LiBaCl3 [Imma, no. 74]
functional: r2SCAN
theoretical E_g: 5.2 eV

NdYSbTe3 [Pmm2]
functional: r²SCAN+rVV10
remark: 4f levels left out
theoretical E_g: 0.0 eV

NaY3SiS7 [P6_3, no. 173]
functional: HSE06
theoretical E_g: 3.2 eV

Sb2Se2S [R-3m, no. 166]
functional: HSE06
theoretical E_g: 0.2 eV
experiment: Sb2Se2S (alloy, Pnma): band gap 1.25 eV (nanostructure, optical absorption)

Cs2Te2O5 [Amm2, no. 38]
functional: HSE06
theoretical E_g: 3.2 eV

Mo3RuP2 [Pmc2_1, no. 26]
functional: r2SCAN
theoretical E_g: 0.0 eV

SnGeF6 [P3, no. 143]
functional: r2SCAN
theoretical E_g: 4.5 eV

MgSnF4 [C2/c, no. 15]
functional: HSE06
theoretical E_g: 4.5 eV

Pb2PoTe [R-3m]
functional: HSE06
theoretical E_g: 0.9 eV

Na3SF [Pm-3m, no. 221]
functional: HSE06+D3
theoretical E_g: 4.0 eV

BiO [R-3m, no. 166]
functional: r²SCAN+rVV10
theoretical E_g: 0.0 eV

Zr2TiNbSb2 [P-4m2, no. 115]
functional: PBEsol
theoretical E_g: 0.0 eV